Simulation summary

La5AgS8 (space group F-43m, #216) by HSE => enthalpy of formation -2.1 eV atom⁻¹
MgCO3 (space group P321) by GGA-PBEsol => mean atomic volume 9 Å3/atom; vs experimental value: MgCO3 (R-3c): volume = 9.32 Å³/atom (diffraction)
Mo3WO12 (space group Cm, #8), at a pressure of 6 GPa by r²SCAN => length of lattice vector a 10.59 angstrom, unit-cell edge length b 10.58 angstrom, unit-cell parameter c 3.866 angstrom, mass per unit volume 5.092 g/cc, mean nearest-neighbor separation 1.753 angstrom, shortest center-to-vertex distance in the Mo coordination polyhedron 1.722 angstrom
Li6YLuAs4 (space group C2/m, #12) by HSE => mean atomic volume 17 Å3/atom
Mn3FeAl4 (space group P4/mmm, #123), biaxially strained by +3% in the (110) plane by GGA-PBEsol => density of states within about 0.2 eV of the Fermi energy 0.819 states/eV per atom, largest local magnetic moment (spin contribution) 2.191 Bohr magnetons, energy difference ΔE with respect to the unstrained lattice 18.13 meV atom⁻¹, mean biaxial stress (tension positive) 6.964 GPa
copper aluminium ditelluride (space group P-4m2, #115) by PET-OMAD-S (machine-learned potential) => average κ_L at 300 K 11.75 W/m-K, in-plane (⊥ c) lattice thermal conductivity at 300 K 12.54 W/m-K, c-axis lattice thermal conductivity at 300 K 10.17 W/m-K, mean κ_lat of the monoisotopic crystal at T = 300 K 12.06 W/m-K; vs experimental value: CuAlTe2 (chalcopyrite, I-42d): thermal conductivity = 0.032 W/(cm K), thermal conductivity = 0.0325 W/(cm K)
Ag2GaBSeS3 (space group P1, #1) by PET-OMAD-S (machine-learned potential) => mean atomic volume 19 Å3/atom
HfTa2C2 (space group Immm, #71) by SCAN+rVV10 => enthalpy of formation -0.7 eV atom⁻¹
CrAg3Te4 (space group P-43m, #215) by BLYP => magnetic moment per atom 0.2 μ_B/atom
CuTaAl6 (space group P4/mmm, #123) by GGA-PBEsol => bulk modulus B_0 113 GPa
GaAlSeS (space group P3m1) by HSE06+D3 => mean atomic volume 24 Å3/atom
Au2Ag8InSn (space group Cm, #8) by PET-OMat-S (machine-learned potential) => Voigt–Reuss–Hill shear modulus 19.74 GPa, VRH Young's modulus 54.70 GPa, ω_max(Γ) of the simulation cell 162.3 cm⁻¹, excess enthalpy over a mechanical mixture of Amm2 AuAg4Sn and Amm2 AuAg4In 1.776 meV atom⁻¹, ν_VRH 0.385, polycrystalline longitudinal sound velocity 3.114 km s⁻¹
FrLuTe2 (space group P63/mmc, #194) by GGA-PBEsol => bulk modulus B_0 31 GPa
Cs3RbLi2P2 (space group Pm, #6), -3% uniaxial deformation along [100] by r²SCAN => theoretical E_g (direct) 1.433 eV
AlB2As3 (space group Imm2) by PET-OMAD-S (machine-learned potential) => mean atomic volume 16 Å3/atom
SrGeV2O8 (space group C2/m, #12) by DFT-LDA => mean atomic volume 13 Å3/atom